DFT results

## ordered In0.5Ga0.5P0.625As0.375 (space group P1)
PET-MAD-S 1.6 (machine-learned potential) results
isotropic aggregate VS: 2.740 km s⁻¹
Debye temperature from elastic constants: 315.3 K

## zinc-blende GaSb (space group F-43m)
PBE results
bulk modulus B0: 45 GPa
lab value: bulk modulus 57 GPa

## GeTe (germanium(II) telluride) (space group P6_3/mmc)
r2SCAN results
remark: doubtful: the gap is so narrow that the bands may be inverted
directionally averaged hole effective mass (harmonic mean): 0.051 m0
lab value: GeTe (R3m): hole mass 0.3 m_e (2e+20 carriers per cm³, density-of-states)

## 3C-SiC (space group F-43m), +1.2% uniaxial strain along [001]
LDA results
volumetric mass density: 3.266 g/cm³
mean NN distance: 1.878 Å
smallest first-neighbour distance of silicon: 1.878 Å
maximum distance from Si to its first-shell neighbors: 1.878 Å
mean lateral strain ε_lat: -0.304 %
lab value: unstrained SiC (3C, F-43m): density 3.21 g/cm³

## TlBi (space group P4/mmm)
vdW-DF results
cell volume per atom: 35.9 A^3/atom

## ordered Ge0.5Sn0.5S0.5Se0.5 (space group R3m), (0001) plane strained biaxially by +2%, remaining dimensions unchanged
HSE06 results
calculated direct band gap: 0.382 eV

## InGa2Al3As6 (space group Pm), +4.5% shear deformation between [010] and [001]
PBEsol results
mean NN distance: 2.466 Å
smallest first-neighbour distance of indium: 2.570 Å
maximum distance from In to its first-shell neighbors: 2.608 Å

## Sn4Ge2HfSiO16 (space group Fmmm), +2.4% shear deformation between [001] and [010]
PBE results
effective mass of electrons: 0.22 m0